Nb₂SnO₆ (P-3m1, no. 164) | GGA-PBEsol | volume: 11.3 Å³ per atom; vs observed: Nb2SnO6 (C2/c): volume = 12.87 Å³/atom (diffraction)